Simulation summary

formula  space group  case  method  remark  highest zone-center phonon [cm-1]  measured
Zn2AuBaSi  I4mm, tetragonal  -  PET-OMat-S (machine-learned potential)  without LO-TO splitting  238  -
Bi2RbCsS4  C2, monoclinic  shear strain of +1.2% between the [100] and [010] directions  DFT (r2SCAN)  without LO-TO splitting  305  -
In3AlMg2O8  R-3m, rhombohedral  same cell size and shape as Mg2AlGa3O8  DFT (r2SCAN)  without LO-TO splitting  797  -
B2NP  I-42d, tetragonal  -  DFT (r2SCAN)  without LO-TO splitting  930  -
WMo2Pt  P4/mmm  -  EAM (force field)  without LO-TO splitting  188  -
MnRh2Ti  Fm-3m  on the lattice of MnRh2Ga  DFT (r2SCAN)  without LO-TO splitting  265  -
VIr2Rh  P4/mmm  +2% biaxial strain in the (110) plane  PET-OMAD-S (machine-learned potential)  without LO-TO splitting  204  -
Co5AlTa2  C222, orthorhombic  under uniaxial strain of -1.2% in the [100] direction  MACE-MPA-0 (machine-learned potential)  without LO-TO splitting  324  -
Al2CuTa3  P2/m, monoclinic  -  DFT (PBEsol)  without LO-TO splitting  360  -
Cd5S2SeTe2  R3m  -  DFT (r2SCAN)  without LO-TO splitting  284  -
ZnAgTi2  I4/mmm, tetragonal  -  DFT (PBEsol)  without LO-TO splitting  276  -
AuC2N3  Cmcm, orthorhombic  -  r²SCAN+D3(BJ)  without LO-TO splitting  2436  -
TaAuAg  P4/nmm  -  EAM (force field)  without LO-TO splitting  144  -
Mo4WNb2  R3m, rhombohedral  -  DFT (PBEsol)  without LO-TO splitting  251  -
ordered In0.5Ga0.5N  R-3m, rhombohedral  under 6 GPa  DFT (PBEsol)  without LO-TO splitting  587  -
Ga2La3  I4/mmm, tetragonal  -  DFT (r2SCAN)  without LO-TO splitting  126  -
AlGaInAs3  Cc, monoclinic  -  MACE-MPA-0 (machine-learned potential)  without LO-TO splitting  331  -
Y3SiC  Pm-3m, cubic  -  DFT (PBEsol)  without LO-TO splitting  461  -
Al3InP2As2  Pmm2, orthorhombic  -  DFT (PBEsol)  without LO-TO splitting  423  -
HP1-SiS2  -  under 4 GPa  r²SCAN+D3(BJ)  without LO-TO splitting  617  SiS2 (bulk chain structure of edge-sharing tetrahedra, Ibam) at ambient pressure: highest zone-centre phonon = 630 cm⁻¹ (Raman)
2H-WS2  P63/mmc  +2.25% shear strain between [11-20] and [0001]  BEEF-vdW  without LO-TO splitting  425  unstrained WS2 (P63/mmc): highest zone-centre phonon = 438.3 cm⁻¹ (powder, 300 K, infrared reflectance)
ZnPdLa2O6  R-3, rhombohedral  -  MACE-MPA-0+D3(BJ) (machine-learned potential)  without LO-TO splitting  567  -
In2GaAlAs4  R3m  -  PET-OMAD-S (machine-learned potential)  without LO-TO splitting  351  -
Pb4SSe2Te  P4/mmm  +0.5% biaxial strain in the (001) plane  PET-MAD-S 1.6 (machine-learned potential)  without LO-TO splitting  186  -